First-principles data

Q: What does HSE06 give for Ag4CuAl2F12 in P-1?
A: The computed VBM–CBM gap is 3.49 eV.

Task: estimate the PBEsol result for tetragonal K2MgAlGe2 in P-4m2.
Answer: computed VBM–CBM gap 0.00 eV

Task: estimate the HSE06 result for orthorhombic KVO3 in Pbcm.
Answer: computed VBM–CBM gap 4.65 eV
In the lab, KVO3 (Pbcm) shows a band gap of 3.1 eV (powder, 295 K, diffuse reflectance).

Q: What does HSE06 give for orthorhombic K6Sn2SiS9 in Pnma?
A: The computed VBM–CBM gap is 1.82 eV.

Q: What does HSE06 give for orthorhombic HgBe2Te3 in Pmn2_1?
A: The computed VBM–CBM gap is 1.60 eV.

Task: estimate the DD-RSH-CAM with spin-orbit coupling result for tetragonal CuAl3PN5 in P-42_1m.
Answer: computed VBM–CBM gap 3.76 eV

Q: What does HSE06 give for triclinic RaMo6O12 in P1?
A: The computed VBM–CBM gap is 0.94 eV.

Task: estimate the HSE06 result for rhombohedral Ca2Sc2O5 in R-3m.
Answer: computed VBM–CBM gap 5.48 eV

Task: estimate the HSE06 result for cubic AlBH4 in F-43m.
Answer: computed VBM–CBM gap 3.38 eV

Q: What does r2SCAN give for triclinic LiReO4 in P-1?
A: The computed VBM–CBM gap is 4.39 eV.

Q: What does r2SCAN+rVV10 give for monoclinic Ca12Mg6Sb4As2S9 in C2/m?
A: The computed VBM–CBM gap is 1.28 eV.

Q: What does HSE06 give for orthorhombic ZnMoO4 in Cmcm?
A: The computed VBM–CBM gap is 5.19 eV.
In the lab, ZnMoO4 (wolframite, P2/c) shows a band gap of 3.22 eV.